Computed values

Calculations on orthorhombic AgC2N3 [Cmcm, no. 63] (under uniaxial strain of +1% in the [001] direction) with TASK (remark: doubtful) yield a hole effective mass (harmonic mean over directions) of 1.052 m_e. Calculations on Ge2Sn2STe3 [P4/mmm] with vdW-DF2 yield an E_f of -0.21 eV/atom. Calculations on monoclinic Hf2Ga2O7 [C2/m, no. 12] with r2SCAN+rVV10 yield a hole effective mass (harmonic mean over directions) of 1.719 m_e. With DFT-PBEsol, we obtain for triclinic BiPbAsO5 [P-1, no. 2] an E_f of -1.35 eV/atom. Calculations on NiIrCu6 [P4/mmm] with PET-OMat-S (machine-learned potential) yield a volume of 12.1 Å3/atom. With GLLB-SC, we obtain for N2O [Pnma] (at 4 GPa) a calculated Eg^dir of 8.586 eV. With DFT-HSE06, we obtain for cubic Bi4IrCo3Ti4 [P-43m, no. 215] (remark: doubtful: two programs disagree under PBEsol) an index of refraction at 589 nm of 5.370. With DFT-PBEsol, we obtain for orthorhombic WTaC2 [Imm2, no. 44] a bulk elastic modulus of 355 GPa. Calculations on cubic ordered Mg2Si0.5Ge0.5O4 [F-43m, no. 216] (-0.75% equibiaxial strain in (001)) with rigid-ion Morse (force field) yield an energy relative to the unstrained structure of 1.021 meV atom⁻¹ and an avg. in-plane stress (+ = tension) of -2.204 GPa. Calculations on orthorhombic V2O5 [Pbam, no. 55] ([010], [001] shear strain component = +4.5%) with DFT-r2SCAN yield an effective mass of electrons of 1.04 m_e. Calculations on tetragonal V3Te [I-42m, no. 121] with PET-OMAD-S (machine-learned potential) yield a wavenumber of the lowest-lying optical phonon at the Brillouin zone centre (negative if imaginary) of 28.90 cm⁻¹. Measurements on InSe (P63/mmc) find a band gap of 1.34 eV (as the energy of the lowest free exciton, at 17 K, by optical absorption, on a single crystal). Calculations on β-InSe (under uniaxial strain of +2% in the [0001] direction, other dimensions fixed) with GW (G₀W₀@HSE06) yield a calculated bandgap of 1.69 eV. With r2SCAN+D3(BJ), we obtain for rhombohedral MoCu2Cl6 [R-3, no. 148] (-0.75% equibiaxial strain in (0001)) a unit-cell parameter a of 6.156 Å, a cell parameter along the c axis of 17.44 Å, a D_calc of 3.792 g/cm³, a nearest-neighbor distance averaged over all atoms of 2.228 Å, a smallest first-neighbour distance of chlorine of 2.206 Å and a longest Cl–neighbour distance in the first coordination sphere of 2.407 Å. Calculations on tetragonal FeMoV6 [P4/mmm, no. 123] (+1.6% equibiaxial strain in (001)) with v2-sregTM yield a density of electronic states g(E) within roughly 0.2 eV on either side of the Fermi level of 1.053 states/eV per atom. Calculations on Mg2FeH6 [Fm-3m] with DFT-PBEsol yield a lowest photon energy hν with α ≥ 10 μm⁻¹ of 3.073 eV, a R at 589 nm of 19.97 %, an index of refraction at 589 nm of 2.616, a 589 nm extinction coefficient of 0.003, an index of refraction at 193 nm of 2.637 and a 193 nm extinction coefficient of 1.562. With MACE-MPA-0 (machine-learned potential), we obtain for SrLaRu2Ge2 [P4mm] a Voigt–Reuss–Hill shear modulus of 36.05 GPa, an isotropic Young's modulus in the Voigt–Reuss–Hill (VRH) scheme of 88.21 GPa, an elastic tensor component C11 of 135.7 GPa, an elastic tensor component C12 of 53.25 GPa, an elastic tensor component C13 of 26.94 GPa and an elastic tensor component C33 of 54.10 GPa. When unstrained AuCu3 (Pm-3m) is measured, the band gap is 0 eV (a metal, no gap). Calculations on L12 AuCu3 [Pm-3m] (+3.6% shear strain between [001] and [110]) with DFT-HSE06 yield a calculated bandgap of 0.00 eV. Calculations on monoclinic PtNi2Co2Fe [Cm, no. 8] with PET-OMat-S (machine-learned potential) yield an E_f of -0.09 eV/atom. Experiment gives unstrained TiS3 (P21/m) a band gap of 0.9 eV (77 K, photocurrent spectroscopy). Calculations on monoclinic TiS3 [P21/m, no. 11] ([100], [010] shear strain component = +5.4%) with LDA (VWN) yield a calculated bandgap of 0.00 eV. Calculations on Zn3SiO2F6 [P-3m1] with CAM-B3LYP yield a calculated bandgap of 8.48 eV. With DFT-HSE06, we obtain for monoclinic ordered Rb2Zn0.5Cd0.5Ge0.5Sn0.5 [Cm, no. 8] a volume of 39.5 Å3/atom. With vdW-DF-cx, we obtain for CuHfF6 [R-3] a density of electronic states g(E) within roughly 0.2 eV on either side of the Fermi level of 0.511 states/eV per atom, a spin polarisation of the electronic states near the Fermi level of -100 % and a largest on-site spin moment of 0.749 Bohr magnetons. Calculations on Y2Ni2In [Immm] with DFT-r2SCAN yield an E_f of -0.52 eV/atom. With DFT-r2SCAN, we obtain for cubic CoFeTiSi [F-43m, no. 216] a density of electronic states g(E) within roughly 0.4 eV on either side of the Fermi level of 0.410 states/eV per atom, a spin polarisation of the electronic states near the Fermi level of 91.59 % and a largest on-site spin moment of 0.715 Bohr magnetons.